DFT results

Task: estimate the PBEsol result for neutral C on the Si site (site 3 of 7) in Si₁₃C (Imm2) (periodic cell with 28 atoms).
Answer: computed electronic gap between occupied and empty levels 0.000 eV

Task: estimate the HISS result for CrInCs₂I₂Cl₄ (I4/mmm).
Answer: max. atomic spin moment ms 2.992 μB

Q: What does r2SCAN0 give for geikielite (TiMgO₃)?
A: The computed largest spacing between adjacent energy levels near the Fermi level is 6.494 eV and the computed electronic gap between occupied and empty levels is 6.494 eV.
In experiments on it, the band gap is 3.7 eV (geikielite).

Q: What does r2SCAN give for neutral Ga on the vanadium site (site 1 of 2) in Ga₂RuV₅ (P4̄m2) (periodic cell with 32 atoms)?
A: The density of states within about 0.4 eV of the Fermi energy is 0.803 states/eV per atom.

Task: estimate the PBEsol result for SnBe₂GeP₄ (I4̄).
Answer: formation energy per atom -0.25 eV per atom

Task: estimate the HSE06 result for Sn₂Si₃Ge (P2₁).
Answer: computed bandgap 0.31 eV

Task: estimate the r2SCAN result for a neutral interstitial B atom in Pd₃PtMg₂ (Cmmm) (periodic cell with 36 atoms).
Answer: density of states within about 0.4 eV of the Fermi energy 0.400 states/eV per atom

Task: estimate the r2SCAN result for TlK₂Br₃ (Immm).
Answer: mean atomic volume 36.5 A^3/atom

Task: estimate the LDA result for a (112̄0)-oriented surface of Mo₂VC₂ (R3̄m) (thickness t = 8.9 Å) (remark: doubtful: it includes the strain energy of another functional's geometry).
Answer: surface energy 3.50 J/m2

Q: What does PET-OMat-S (machine-learned potential) give for Mn₆PtFe (P6̄m2)?
A: The mean atomic volume is 11.5 A^3/atom.

Q: What does PBEsol give for La2Pd6B (R-3m)?
A: The density of states within about 0.4 eV of the Fermi energy is 0.324 states/eV per atom.

Q: What does HSE06 give for neutral Si on the Cu site in ZnCuLa₂Si₂ (P6̄m2) (24-atom supercell, referenced to the pure elements) (remark: doubtful: it includes the strain energy of another functional's geometry)?
A: The ΔEf is -1.14 eV.

Q: What does DD-RSH-CAM give for Cd on the Zn site (site 1 of 3) in alpha-Zn₃BPO₇ (1 of 12 replaced)?
A: The computed largest spacing between adjacent energy levels near the Fermi level is 7.426 eV and the computed electronic gap between occupied and empty levels is 7.426 eV.

Task: estimate the LDA result for Pd on the Si site (site 1 of 2) in SiO₂ (C2/m) (1 of 12 replaced) (remark: doubtful: it includes the strain energy of another functional's geometry).
Answer: energy of substitution 11.82 eV

Q: What does optB88-vdW give for a (001)-oriented surface of CrLa₂O₆ (C2/c) (thickness t = 8.0 Å)?
A: The computed bandgap is 2.50 eV.
As measured, bulk CrLa2O6 (C2/c) has a band gap of 2.39 eV (powder, diffuse reflectance absorption edge).

Task: estimate the optB86b-vdW result for a neutral Hf vacancy in HfCaO₃ (Imma) (30-atom supercell, referenced to the pure elements) (remark: doubtful: it includes the strain energy of another functional's geometry).
Answer: ΔEf 17.65 eV

Task: estimate the LDA result for AlCuAgMn (F4̄3m).
Answer: max. atomic spin moment ms 3.335 μB, MAE (positive for easy axis) 0.000 meV per atom, uniaxial magnetocrystalline anisotropy constant Ku (positive for easy axis) 0.000 MJ/m³ and orbital moment of the most magnetic element 0.009 μB

Task: estimate the r2SCAN result for B on the Ge site in stannite-type HgCu₂GeS₄ (1 of 4 replaced).
Answer: computed largest spacing between adjacent energy levels near the Fermi level 0.550 eV and computed electronic gap between occupied and empty levels 0.000 eV
Experiment gives undoped HgCu2GeS4 (high-temperature orthorhombic, Pmn21) a band gap of 1.6 eV.

Task: estimate the vdW-DF2 result for Hf on the Zr site in Ga₅IrZr (P4/mmm) (1 of 4 replaced).
Answer: density of states within about 0.4 eV of the Fermi energy 0.381 states/eV per atom

Task: estimate the r2SCAN result for Sr substituting for La in LaAuSi (P-6m2) (1 in 8).
Answer: density of states within about 0.4 eV of the Fermi energy 0.550 states/eV per atom

Q: What does r2SCAN give for CuGe₄ (P3₁21)?
A: The cell parameter a is 6.143 angstrom, the c is 8.258 angstrom, the ρ is 6.536 g/cm3, the average nearest-neighbor distance is 2.512 angstrom and the mean separation ⟨d⟩ between germanium and its 8 closest neighbors is 2.798 angstrom.

Q: What does r2SCAN+SOC give for Zn on the Ge site (next to 3 Hf and 6 Rh) in RhHfGe (P31m) (1 of 9 replaced)?
A: The energy of substitution is 0.56 eV.

Q: What does r2SCAN give for the (100) surface of Sr3As2 (Immm) (6.8 Å film)?
A: The computed bandgap is 0.00 eV.

Q: What does HSE06 give for AlIn₂P₃ (Cmc2₁)?
A: The computed lowest direct band-gap energy E_dir is 2.084 eV.

Q: What does BLYP give for a neutral W vacancy in ordered W₀.₅Mo₀.₅Ge₂ (Cmmm) (periodic cell with 36 atoms)?
A: The density of states within about 0.4 eV of the Fermi energy is 0.232 states/eV per atom.

Task: estimate the optPBE-vdW result for Ni on the Zn site in lithium niobate-type ZnGeO₃ (1 of 8 replaced).
Answer: total magnetic moment per cell 1.999 μB and max. atomic spin moment ms 1.547 μB

Task: estimate the PBEsol result for Zn on the Li site (4-fold site) in ordered K₀.₄Li₀.₆I (C2/m) (1 of 9 replaced).
Answer: total magnetic moment per cell 1 μB and max. atomic spin moment ms 0.381 μB

Q: What does HSE06 give for a sheet of TaWSe4 (Pmma) (1 layer)?
A: The computed bandgap is 0.00 eV.

Task: estimate the HSE06 result for Te substituting for Br (3-fold site) in Ba4SbBr5 (C2/m) (1 in 15).
Answer: computed largest spacing between adjacent energy levels near the Fermi level 2.065 eV and computed electronic gap between occupied and empty levels 0.000 eV

Task: estimate the rev-vdW-DF2 result for the (100) surface of TiBi2 (Fddd) (8.6 Å film).
Answer: workfunction 4.32 eV

Q: What does AM05 give for Hf substituting for Bi in SrBi2O6 (P-31m) (1 in 6)?
A: The total magnetic moment per cell is 0.999 μB and the max. atomic spin moment ms is 0.098 μB.

Q: What does r2SCAN+SOC give for Ti3Ru (P4/mmm)?
A: The density of states within about 0.2 eV of the Fermi energy is 1.189 states/eV per atom and the mean carrier speed at the Fermi energy is 2.845 10⁵ m/s.